Simulation summary

CaS3V (space group Pnma) was studied in DFT (LDA), where its net magnetic moment equals 0.20 μB/atom. Within TM, PbYZn (space group P63/mmc) (remark: doubtful: it includes the strain energy of another functional's geometry) is found to have a formation energy of -0.43 eV/atom. C2MoV2 (space group Cmc21) was studied in MS-B86bl, where its density of states within about 0.2 eV of the Fermi level equals 0.547 states/eV per atom. ZrRuMnAl (space group F-43m) was studied in DFT-PBEsol, where its volume equals 14.8 Å³/atom. Within PBEsol+DMFT, CoNi3Ti4 (space group Cm) is found to have a largest lasting moment of a d shell in the paramagnet of 0.119 μB, a largest instantaneous moment of a d shell of 1.629 μB and a mass enhancement of the quasiparticles of 1.221. C2In2MnMo3 (space group P3m1) was studied in DFT-PBEsol, where its volume equals 13.8 Å³/atom. Within PET-OMAD-S (machine-learned potential), Pb3SeTe2 (space group Immm) is found to have a formation energy of -0.42 eV/atom. Within WC, antiperovskite OSnSr3 (sheared by +1.5% between the [110] and [001] axes) is found to have an energy relative to the unstrained cell of 0.744 meV/atom and a shear stress of 0.614 GPa. Rh2CoPtAl4 (space group R-3m) (-1% biaxial strain in the (0001) plane) was studied in DFT (LDA), where its net magnetic moment equals 0.08 μB/atom. Within OFR2, Ca2MnO3 (space group Immm) (+3.6% uniaxial strain along [010]) is found to have a net magnetic moment of 0.00 μB/atom. Within DFT (r2SCAN), beta-BaCu2S2 (+0.75% uniaxial strain parallel to [110]) is found to have a lattice constant a of 3.895 Å, a lattice constant c of 12.62 Å, a density of 5.700 g/cm³, a mean distance to the nearest neighbour of 2.564 Å, a shortest distance from Ba to its first shell of neighbours of 3.260 Å and a longest distance from Ba to its first shell of neighbours of 3.286 Å. Experiment gives unstrained BaCu2S2 (I4/mmm) a = 3.91 Å. Within DFT (LDA), cubic manganic oxide is found to have a formation energy of -1.79 eV/atom. Experiment gives Mn2O3 (Ia-3) a formation enthalpy of -2.013 eV/atom (cubic, 293 K). Within AM05, Ru2TiNiAl4 (space group P4mm) (remark: doubtful: it includes the strain energy of another functional's geometry) is found to have a formation energy of -0.59 eV/atom. NiO6Sr2U (space group Fm-3m) was studied in DFT-PBEsol, where its lowest optical phonon at the zone centre (negative if imaginary) equals -156.7 cm⁻¹. Within r2SCAN+D3(BJ), Ag15P4S16Cl3 (space group I-43d) (-1.5% biaxial strain in the (110) plane) (remark: doubtful: the cells may differ in a second way, such as a distortion that only some of them made, so their differences needn't come from the stated change) is found to have a computed band gap of 1.77 eV. Within SevenNet-l3i5 (machine-learned potential), CaCrRh2 (space group P4/mmm) (pressure: 3 GPa) is found to have a volume of 16.1 Å³/atom.